Simulation summary

r2SCAN+D3(BJ)-ATM gives Ba2V3O9 [P21] (+2.25% uniaxial strain along [001]) a highest spin magnetic moment among all atomic sites of 0.769 Bohr magnetons, a strain energy of 1.992 meV atom⁻¹ and a uniaxial stress σ (positive in tension) of 1.930 GPa. revTPSS gives thortveitite-type Y2Si2O7 (+2% isotropic strain within the (001) plane) a calculated minimum direct energy gap of 4.832 eV. GGA-PBEsol gives tetragonal ordered Mg0.4Hg0.2Zn0.4Se [I-4m2] (at p = 1 GPa) (remark: without LO-TO splitting) an ω_max(Γ) of 335 cm⁻¹. GGA-PBEsol predicts that cubic La3CSb [Pm-3m] has an E_form of -0.6 eV/atom. PET-OMAD-S (machine-learned potential) predicts that CsK2InCl6 [R-3] has an E_form of -1.7 eV/atom. BEEF-vdW gives trigonal ordered In0.25Al0.75As0.75Sb0.25 [P3m1] an elastic stiffness c33 of 120.4 GPa, an elastic stiffness c44 of 25.22 GPa, a Hill-averaged Poisson ratio of 0.261, a Vickers hardness H_V from an empirical formula of 4.720 GPa, a polycrystalline P-wave velocity of 4.805 km s⁻¹ and a transverse sound velocity v_t of the polycrystalline aggregate of 2.734 km s⁻¹. GGA-PBEsol predicts that ferroelectric orthorhombic ZrO2 has a mean atomic volume of 11 Å3/atom. In experiments on it, the volume is 11.28 Å³/atom (diffraction). DFT-LDA predicts that cubic W3Ti [Fm-3m] has a mean density of states in a window of roughly ±0.2 eV centred on E_F of 0.739 states/eV per atom and a mean magnitude of the group velocity on the Fermi surface of 6.127 10⁵ m/s. r2SCAN+rVV10 predicts that TaCo5 [Cmmm] has a mean atomic volume of 12 Å3/atom. r2SCAN+D3(BJ) predicts that HfTiSe2Te2 [P2/m] (-1% uniaxial strain along [010]) has a mean atomic volume of 26 Å3/atom. DFT-LDA gives TaMo3CN [Cm] a mean density of states in a window of roughly ±0.2 eV centred on E_F of 0.566 states/eV per atom. GGA-PBEsol gives TaRu3Ge2 [P4/mmm] (remark: without LO-TO splitting) an ω_max(Γ) of 261 cm⁻¹. MACE-MPA-0 (machine-learned potential) predicts that WSiO4 [I41md] has a compression modulus of 211 GPa. PET-MAD-S 1.6 (machine-learned potential) predicts that hexagonal CuLuSi [P63mc] (remark: doubtful) has a compression modulus of 93 GPa. r²SCAN gives Rb5AuI4 [I4/mmm] (on the lattice of Cs5AuI4) a calculated minimum direct energy gap of 3.352 eV. r2SCAN+rVV10 predicts that orthorhombic GaInS2Se [Cmc21] has a harmonic mean of the directional hole effective masses of 0.825 m_e. r2SCAN+SOC gives tetragonal AuCrHf2C [P4/mmm] (at p = 4 GPa) a mean density of states in a window of roughly ±0.2 eV centred on E_F of 0.557 states/eV per atom. r²SCAN predicts that orthorhombic VZrC [Cmmm] has a mean density of states in a window of roughly ±0.2 eV centred on E_F of 0.622 states/eV per atom, an intraband plasma frequency ω_p (isotropic average) of 3.460 eV and a (ρλ)_avg over directions of 13.65 10⁻¹⁶ Ω m². GGA-PBEsol predicts that monoclinic GaLaSe2 [P21/m] (remark: without LO-TO splitting) has an ω_max(Γ) of 219 cm⁻¹. GGA-PBEsol gives WAu5 [Cmmm] a mean atomic volume of 17 Å3/atom. r²SCAN predicts that Sb3AlN3P [P3m1] has a mean radius of the first coordination shell around the antimony site of 2.439 Å. AM05 predicts that MgYZn4 [P6/mmm] has a mean atomic volume of 18 Å3/atom. r²SCAN gives rhombohedral W4Ta [R-3m] (+1% isotropic strain within the (11-20) plane) a lattice parameter a of 4.535 Å, a c lattice constant of 13.96 Å, a ρ_calc of 18.53 g/cm^3, a nearest-neighbor distance averaged over all atoms of 2.745 Å, a shortest Ta nearest-neighbour distance of 2.762 Å and a d_max from Ta to its first coordination shell of 2.819 Å. AM05 predicts that tetragonal AlNbC [P4/nmm] has a mean density of states in a window of roughly ±0.2 eV centred on E_F of 0.460 states/eV per atom. r2SCAN+D3(BJ) gives beta-SeO2 [Pmc21] a mean atomic volume of 14 Å3/atom. In the lab, SeO2 (P42/mbc) shows a volume of 14.75 Å³/atom (286 K, diffraction). HSE predicts that rhombohedral Ga4HgP4Se [R3m] (+1.5% isotropic strain within the (0001) plane) has a lowest optical-branch frequency at the BZ center (negative for an imaginary mode) of 28.55 cm⁻¹. r²SCAN gives tetragonal ordered MgSe0.5Te0.5 [I-42d] (at p = 1.5 GPa) a lowest optical-branch frequency at the BZ center (negative for an imaginary mode) of 63.77 cm⁻¹, an isotropic average of the lattice thermal conductivity tensor at 300 K of 9.763 W/m·K, a lattice contribution to the thermal conductivity normal to the c axis at 300 K of 9.926 W/m·K, a c-axis phonon thermal conductivity κ_ph at T = 300 K of 9.437 W/m·K and a mean κ_lat of the monoisotopic crystal at T = 300 K of 10.21 W/m·K. GGA-PBEsol predicts that hexagonal Pt2Ge [P63/mmc] has a mean atomic volume of 15 Å3/atom. PBEsol+DMFT gives B2 FeCo [Pm-3m] a largest lasting magnetic moment of any d shell in the paramagnetic regime of 2.412 Bohr magnetons and a maximum short-time (τ = 0) d-shell moment of 2.679 Bohr magnetons. r²SCAN gives monoclinic SnNi5 [C2/m] an E_form of 0.0 eV/atom. r²SCAN predicts that orthorhombic AuPt5 [Cmmm] has a calculated band-gap energy of 0.0 eV. WC gives hexagonal CuAg3 [P63/mmc] (at the lattice parameters of Pt3Cu) a mean density of states in a window of roughly ±0.2 eV centred on E_F of 0.309 states/eV per atom.